| formula | space group | system | theory | result | experiment |
|---|---|---|---|---|---|
| Sc$_{3}$In$_{3}$TiSe$_{8}$ | R$\bar{3}$m | - | r²SCAN | lattice constant a 7.692 Å; unit-cell edge length c 22.77 Å | - |
| InSb$_{2}$S$_{4}$F | - | $\mathrm{As_{Sb}}$ (5-fold site) in a sheet, 1 in 8 | HSE | lattice constant a 3.839 Å; lattice constant b 16.91 Å; thickness between the outermost atoms 4.862 Å; avg. dopant–NN distance (5 neighbors) 2.638 Å; change in the in-plane area per atom 1.214 % | - |
| Pt2AgSe4 | I41/amd | Pd substituting for Pt, 1 in 8 | r²SCAN | lattice constant a 7.612 Å; unit-cell edge length c 10.77 Å; avg. dopant–NN distance (6 neighbors) 2.566 Å; per-atom volume change ΔV/V$_{0}$ -0.018 % | - |
| AgBSe$_{2}$ | P1 | $\mathrm{Sb_{Se}}$ (site 2 of 4), 1 in 16 | GGA-PBEsol | lattice constant a 4.443 Å; lattice constant b 7.266 Å; unit-cell edge length c 7.271 Å; avg. dopant–NN distance (2 neighbors) 2.235 Å; per-atom volume change ΔV/V$_{0}$ -0.403 % | - |
| RbAsO$_{2}$ (rubidium metaarsenite) | Pbcm | - | r²SCAN | lattice constant a 7.418 Å; lattice constant b 7.802 Å; unit-cell edge length c 5.490 Å | a = 7.297, b = 7.752, c = 5.411 Å (crystal structure determination, on the paper's own axes) |
| ZrNb2CN2 | P-3m1 | Pb substituting for Zr, 1 in 4 | r²SCAN | lattice constant a 3.225 Å; unit-cell edge length c 7.832 Å; avg. dopant–NN distance (6 neighbors) 2.437 Å; per-atom volume change ΔV/V$_{0}$ 3.510 % | - |
| FeIr$_{2}$Pt | I$\bar{4}$m2 | $\mathrm{Mn_{Fe}}$, 1 in 8 | r²SCAN | lattice constant a 3.839 Å; unit-cell edge length c 7.651 Å; avg. dopant–NN distance (12 neighbors) 2.723 Å; per-atom volume change ΔV/V$_{0}$ 0.185 % | - |
| Nb$_{2}$MoO$_{8}$ | P1 | - | GGA-PBEsol | lattice constant a 3.845 Å; lattice constant b 3.952 Å; unit-cell edge length c 10.28 Å | - |
| Hf$_{4}$ZrS$_{8}$Te$_{2}$ | P3m1 | - | r2SCAN+D3(BJ) | lattice constant a 3.691 Å; unit-cell edge length c 30.48 Å | - |
| BaSrPdAg | F$\bar{4}$3m | - | r²SCAN | lattice constant a 7.783 Å | - |
| ScPb$_{2}$BiO$_{6}$ | P2$_{1}$/c | $\mathrm{Sb_{Bi}}$, 1 in 4 | r²SCAN | lattice constant a 5.833 Å; lattice constant b 5.806 Å; unit-cell edge length c 10.06 Å; avg. dopant–NN distance (6 neighbors) 2.002 Å; per-atom volume change ΔV/V$_{0}$ -1.352 % | - |
| MnAgCuAl | F-43m | - | GGA-PBEsol | lattice constant a 6.084 Å; calculated density 7.472 g/cm^3; mean distance to the closest neighbouring atom 2.634 Å; average nearest-neighbor distance around Ag (CN = 8) 2.634 Å | - |